When rutile manganese(II) fluoride in P4_2/mnm is calculated with DFT (PBE), the volume is 13.5 Å³ per atom. Experiment gives it a volume of 13.10 Å³/atom (diffraction).
When ordered InTe0.5Se0.25S0.25 in I-4m2 is calculated with PET-MAD-S 1.6 (machine-learned potential), the volume is 27.1 Å³ per atom.
When ordered Sr0.5Ba0.5ZrO3 in Amm2 is calculated with DFT (PBE), the volume is 14.8 Å³ per atom.
When t-selenium (+0.5% biaxial strain in the (0001) plane) is calculated with PBE+D3(BJ), the volume is 24.6 Å³ per atom. In experiments on unstrained Se (P3221), the volume is 27.10 Å³/atom (diffraction).
When corderoite (Hg3S2Cl2) (at 4 GPa) is calculated with DFT (PBE), the volume is 24.5 Å³ per atom. In the lab, Hg3S2Cl2 (I213) at ambient pressure shows a volume of 25.52 Å³/atom (diffraction).
We ran PET-OMAD-S (machine-learned potential) on MoWO5 in Cmmm and found that its volume is 17.5 Å³ per atom.
We ran DFT (PBEsol) on BaCdF4 in R-3m and found that its volume is 16.2 Å³ per atom.
We ran PET-OMat-S (machine-learned potential) on Ni3Pd in Fm-3m and found that its volume is 12.1 Å³ per atom.
We ran DFT (r2SCAN) on Ge3As4 in P6_3/m and found that its volume is 27.0 Å³ per atom.
When AlInScYO6 in R3 (-1.5% uniaxial strain along [1-100]) is calculated with SevenNet-0 (machine-learned potential), the volume is 12.1 Å³ per atom.
When Al6PAs2Sb3 in P3m1 (+2.25% biaxial strain in the (0001) plane) is calculated with PET-OMat-S (machine-learned potential), the volume is 27.2 Å³ per atom.
When ordered Si0.5Ge0.5 in P3m1 (+2% biaxial strain in the (10-10) plane) is calculated with DFT (r2SCAN), the volume is 22.1 Å³ per atom.
When ordered In0.5Ga0.5Sb0.375As0.625 in P3m1 is calculated with DFT (PBE), the volume is 29.1 Å³ per atom.
We ran DFT (PBE) on ordered Hf0.25Zr0.25Ti0.5O2 in Pm and found that its volume is 11.1 Å³ per atom.
When marcasite-type osmium diantimonide (-2% uniaxial strain along [100]) is calculated with PET-OMat-S (machine-learned potential), the volume is 22.0 Å³ per atom. Measurements on unstrained OsSb2 (Pnnm) find a volume of 20.95 Å³/atom (diffraction).
We ran SevenNet-0 (machine-learned potential) on In2RuLi in Fm-3m (+1.5% biaxial strain in the (110) plane) and found that its volume is 17.7 Å³ per atom. In the lab, unstrained In2RuLi (Fm-3m) shows a volume of 16.69 Å³/atom (diffraction).
We ran DFT (PBEsol) on ordered Na0.5Li0.5TaO3 in R3 and found that its volume is 12.0 Å³ per atom.
We ran DFT (PBE) on calcium sulfate (CaSO4) in F-43m and found that its volume is 26.4 Å³ per atom. In experiments on CaSO4 (Cmcm), the volume is 12.76 Å³/atom (diffraction).
When Ge2Sb2STe4 in Cm is calculated with PET-OMAD-S (machine-learned potential), the volume is 28.5 Å³ per atom.
We ran DFT (r2SCAN) on CdY2S4 thiospinel (+0.5% biaxial strain in the (001) plane) and found that its volume is 25.5 Å³ per atom.
We ran DFT (PBE) on Zn6VTi in P4/mmm (+1.5% uniaxial strain along [110]) and found that its volume is 14.6 Å³ per atom.
When Zr2LaNaO6 in I-42m (+1.5% biaxial strain in the (001) plane) is calculated with DFT (PBE), the volume is 14.1 Å³ per atom.
When Pd2PSb2Br in P2_1 is calculated with DFT (PBEsol), the volume is 20.6 Å³ per atom.
When Ni3Pt2Fe3 in Pmmm (+0.5% biaxial strain in the (010) plane) is calculated with EAM (force field), the volume is 11.7 Å³ per atom.